{"formula": "Ru1 Zn3 Zr2", "sg": "R3̄m", "case": "neutral Zn-site vacancy, 24 atoms per supercell, pure elements as reference", "xc": "DFT-r2SCAN", "formation energy [eV]": 2.13}
{"formula": "Y2RhAl4Ge2", "sg": "I4/mmm", "case": "(101) surface, 8.1 Å film", "xc": "r2SCAN+rVV10", "surface energy [J/m2]": 1.61}
{"formula": "N2 O1 Sn1 Ti4", "sg": "P6̄m2", "xc": "DFT (LDA)", "density of states within about 0.4 eV of the Fermi level [states/eV per atom]": 0.530}
{"formula": "stannite CZTS", "xc": "DFT-PBEsol", "volume [Å³/atom]": 19.4, "expt.": "Cu2ZnSnS4 (I-4): volume = 20.02 Å³/atom (293 K, diffraction)"}
{"formula": "Ag1 Ir1 La2", "sg": "R3̄m", "xc": "SevenNet-0 (machine-learned potential)", "volume [Å³/atom]": 29.4}
{"formula": "Ra2CaPtO6", "sg": "Fm-3m", "case": "neutral Ra-on-Ca antisite, 40-atom cell", "xc": "DFT-r2SCAN", "density of states within about 0.4 eV of the Fermi level [states/eV per atom]": 0.661}
{"formula": "Co2 Cu3 Zr3", "sg": "P6̄2m", "case": "(101̄0) surface plane, 5.7 Å thick", "xc": "DFT-r2SCAN", "surface energy [J/m2]": 2.26}
{"formula": "Ag2 Sr1", "sg": "C2/c", "xc": "optPBE-vdW", "density of states within about 0.4 eV of the Fermi level [states/eV per atom]": 0.393}